Calculated properties

HSE06@PBE gives the ordered AlP0.6As0.4 (010) surface in Imm2 (9.8 Å thin film) a calculated minimum direct band gap of 1.913 eV.
PET-MAD-S 1.6 (machine-learned potential) predicts that a neutral S vacancy (4-fold site) in covellite CuS in P63/mmc (36-atom cell, S-rich) has a formation enthalpy of 1.7 eV.
DFT-LDA predicts that ZrTiSe2Te2 in P2/m (under -0.8% of biaxial strain in the (001) plane (on the ordered crystal's own axes)) has a density of states within about 0.4 eV of the Fermi energy of 0.358 states/eV per atom.
hybrid DFT (HSE06) predicts that a (11-20) film of Ta2AsP (about 10 Å thick, with Sb for the outermost As) has an E_vac − E_VBM of 4.4 eV.
MACE-MPA-0 (machine-learned potential) predicts that ordered Si0.5Sn0.5 in Pmma has an E_f of 0.1 eV per atom.
AM05 predicts that the ordered Sc0.75In0.25N (100) surface in I4/mmm (6.8 Å thin film) (remark: doubtful: it includes the strain energy of another functional's geometry) has a surface formation energy of 1.2 J/m².
DFT (PBEsol) gives ZrWC2 in P-6m2 an E_f of -0.5 eV per atom.
PBE+D3(BJ) gives a sheet of ordered InTe0.5Se0.5 in R3m (1-layer) (remark: doubtful) an E_vac − E_VBM of 5.6 eV.
HSE03 predicts that a neutral oxygen interstitial (O_i) in hexagonal La2O2S in P-3m1 (supercell of 30 atoms) has a calculated largest energy gap near the Fermi level of 3.611 eV and a calculated gap between the highest occupied and lowest unoccupied levels of 3.611 eV.
PET-OMAD-S+D3(BJ) (machine-learned potential) gives W5S6Se4 in Cm (remark: without LO-TO splitting) an ω_max(Γ) of 419 cm-1.
DFT-LDA predicts that the Si2CGe (11-20) surface in R3m (5.1 Å thin film) has a vacuum work function of 5.0 eV.
r²SCAN+D3(BJ) predicts that ordered W0.75Mo0.25Si2 in P2/m (remark: doubtful: the average over energy may be far from the value at the Fermi level itself, and can even change the other way) has a density of states within about 0.4 eV of the Fermi energy of 0.090 states/eV per atom.
PBE+D3(BJ) gives a neutral vacancy on the tungsten sublattice (V_W) (site 2 of 2) in ordered W0.5Mo0.5Se1.75Te0.25 in P3m1 (supercell of 36 atoms) an average outward displacement of the defect's nearest neighbors of -0.013 Å and a displacement d_max of the most displaced host atom of 0.054 Å.
PBE+D3(BJ) predicts that a neutral tellurium antisite on the bismuth site (Te_Bi) (site 2 of 2) in ScBiSTe2 in R3m (30-atom cell, chemical potentials of the pure elements) has a formation enthalpy of 0.9 eV.
MACE-MPA-0 (machine-learned potential) gives a neutral gallium antisite on the aluminum site (Ga_Al) in ordered Ga0.5Al0.5As0.5Sb0.5 in P3m1 (36-atom cell, chemical potentials of the pure elements) a formation enthalpy of 0.2 eV.
DFT-LDA predicts that ordered Ta0.5Nb0.5P in Pc (remark: doubtful: it includes the strain energy of another functional's geometry) has an E_mix (ref. NbP and TaP, both I41md) of -1.519 meV/atom.
Measurements on Ga1.5Al0.5O3 (alloy, monoclinic beta, C2/m) find a band gap of 5.15 eV (film, XPS energy loss onset). HSE06@PBE gives a nitrogen dopant on an oxygen site (N_O) (site 2 of 6) in ordered Ga1.5Al0.5O3 in Cm (1 of 18 replaced) a calculated largest energy gap near the Fermi level of 3.452 eV, a calculated gap between the highest occupied and lowest unoccupied levels of 3.452 eV, a net spin magnetization integrated over the cell of 1 μB and a largest atomic spin magnetic moment of 0.297 μB.
DFT (r2SCAN) gives a neutral vacancy on the tungsten sublattice (V_W) (site 2 of 2) in W3Hf3C5 in Cm (supercell of 33 atoms) a density of states within about 0.4 eV of the Fermi energy of 0.299 states/eV per atom.
rigid-ion Morse (force field) predicts that the ordered Mg0.5Zn0.5O (11-20) surface in R-3m (6.0 Å thin film) has a surface formation energy of 2.0 J/m².
DFT (PBEsol) predicts that an antimony dopant on a sulfur site (Sb_S) (next to 1 Be and 3 Zn) in Zn2BeMg2S5 in R3m (1 of 20 replaced) has a substitutional energy of 3.5 eV.
hybrid DFT (HSE06) predicts that a neutral interstitial oxygen atom (O_i) in ordered Sc0.5Ga0.5N in R-3m (supercell of 28 atoms) has a calculated largest energy gap near the Fermi level of 2.971 eV and a calculated gap between the highest occupied and lowest unoccupied levels of 2.971 eV.
TPSS gives the Mg2PCl (11-20) surface in P3m1 (9.9 Å thin film) (remark: doubtful: it includes the strain energy of another functional's geometry) a surface formation energy of 0.6 J/m².
GFN1-xTB (tight binding) gives a sheet of C (at an in-plane biaxial strain of +3.2%) a calculated gap between the highest occupied and lowest unoccupied levels of 0.000 eV.
DFT (PBE) predicts that a neutral vacancy on the indium sublattice (V_In) (site 1 of 4) in GaAlIn4N6 in Cm (36-atom cell, chemical potentials of the pure elements) has a formation enthalpy of 5.7 eV.